Simulation summary

compound & space group & case & functional & remark & result & measured \\
\hline
Ba2ZnAl & R3m & - & PBEsol & - & single-crystal elastic constant C13 5.88 GPa; single-crystal elastic constant C33 24.72 GPa; single-crystal elastic constant C44 2.39 GPa; direction-averaged Drude plasma frequency 2.503 eV; in-plane Drude plasma frequency 2.753 eV; direction-averaged ρλ 24.42 10⁻¹⁶ Ω m² & - \\
Ga5AlP4As2 & P3m1 & -1% [11-20] uniaxial strain & r2SCAN & - & lowest optical phonon frequency at Γ (imaginary shown as negative) 44.66 1/cm & - \\
Be3Cd2Zn2S7 & R3m & - & HLE16 & - & conduction-band effective mass 0.45 m_e & - \\
Bi2GeO5 & Cmc21 & +3% biaxial strain in the (001) plane & r2SCAN & - & lowest optical phonon frequency at Γ (imaginary shown as negative) 35.59 1/cm; average high-frequency dielectric constant 4.724; isotropically averaged refractive index n(λ → ∞) 2.174 & - \\
Ti2Ni3Al & P4/mmm & in the Ti2Ru3Al lattice & r2SCAN & - & lowest optical phonon frequency at Γ (imaginary shown as negative) 39.57 1/cm & - \\
CaAgCuSi2 & I-4m2 & - & PBEsol & - & DOS within ~0.2 eV of EF 0.284 states/eV per atom; G_VRH 50.54 GPa; E_VRH 128.9 GPa; single-crystal elastic constant C11 162.3 GPa; single-crystal elastic constant C12 39.82 GPa; single-crystal elastic constant C13 71.61 GPa & - \\
SnGeSeTe & P21/m & -1% uniaxial strain along [010] & r2SCAN+rVV10 & without LO-TO splitting & highest optical phonon frequency at Γ 208 1/cm & - \\
TaRu3Co2 & P-6m2 & - & PBEsol & - & DOS within ~0.2 eV of EF 1.134 states/eV per atom; spin polarisation of the electronic states near the Fermi level 10.77 %; G_VRH 90.31 GPa; E_VRH 244.1 GPa; single-crystal elastic constant C11 405.2 GPa; single-crystal elastic constant C12 228.0 GPa & - \\
SiGe5 & Imm2 & - & LDA & without LO-TO splitting & highest optical phonon frequency at Γ 396 1/cm & - \\
cubic BAs & F-43m & sheared by +1.8% between the [110] and [001] axes & GLLB-SC & - & calculated E_gap 1.63 eV & unstrained BAs (F-43m): band gap = 1.8 eV (approximate value) \\
Cs2O8IBr & I-4m2 & +0.5% (001) biaxial strain & r2SCAN+D3(BJ)-ATM & - & lowest optical phonon frequency at Γ (imaginary shown as negative) -44.67 1/cm; average high-frequency dielectric constant 2.479; isotropically averaged refractive index n(λ → ∞) 1.575; birefringence Δn (ne − no) -0.006 & - \\
Ag2PS3 & Imm2 & - & HSEsol & - & K0 63 GPa & - \\
TaAu & P4/mmm & in the TaPt lattice & HISS & without LO-TO splitting & highest optical phonon frequency at Γ 184 1/cm & - \\
LaSc3GaN5 & R3m & - & PBEsol & - & E_form -1.42 eV/atom & - \\
Ba2LiMgAu4Zn4 & C2/m & - & HSE06 & - & average volume per atom 22.8 Å3/atom & - \\
Fe3Ga & Immm & +1% uniaxial strain along [010] & PBEsol & without LO-TO splitting & highest optical phonon frequency at Γ 302 1/cm & - \\
SrAg2Se2 & P-3m1 & - & PET-OMAD-S (machine-learned potential) & without LO-TO splitting & highest optical phonon frequency at Γ 164 1/cm & - \\
YRe2Ga2C & P4/mmm & in the YMn2Ga2C lattice & PBEsol & without LO-TO splitting & highest optical phonon frequency at Γ 891 1/cm & - \\
NbAu & Cmme & - & LDA & - & average volume per atom 16.9 Å3/atom & - \\
WRh4 & I4/m & - & rMS-RPBEl & - & DOS within ~0.2 eV of EF 1.113 states/eV per atom & - \\
AgCuZn2 & Pmmn & - & PBEsol & - & K0 122 GPa & - \\
La2ZrScGe2 & Immm & P = 8 GPa & PET-OMAD-S (machine-learned potential) & - & average volume per atom 22.2 Å3/atom & - \\
Cu2SnTe3 & Imm2 & +2% (010) biaxial strain & r2SCAN & - & average volume per atom 29.5 Å3/atom & - \\
Rh2O3(II)-type In2O3 & - & +0.75% [010] uniaxial strain & PBEsol & - & average volume per atom 12.4 Å3/atom & unstrained In2O3 (R-3c): volume = 12.61 Å³/atom (diffraction) \\
In2ZrN2 & R-3m & - & r2SCAN+D3(BJ) & - & average volume per atom 17.4 Å3/atom & - \\
CuAlSiO4 & Imma & - & r2SCAN & - & average volume per atom 9.2 Å3/atom & - \\
Hf2Nb2N3 & Imm2 & - & PBEsol & - & θD^el 503.5 K & - \\
Li2HgSiS2Se2 & Fmm2 & - & LDA & doubtful & harmonic mean of the directional hole effective masses 0.949 m_e & - \\
YScAg2Ge2 & P3m1 & - & HSE06 & - & lowest optical phonon frequency at Γ (imaginary shown as negative) 83.98 1/cm & - \\
VPbO2 & R-3m & -1% [11-20] uniaxial strain & PBEsol & - & lowest optical phonon frequency at Γ (imaginary shown as negative) 33.06 1/cm & - \\
BaCaSn3O8 & Cm & - & r2SCAN & - & total (electronic + ionic) dielectric constant 9.7 & - \\
LiLuRuH6 & F-43m & - & PBEsol & - & K0 80 GPa & - \\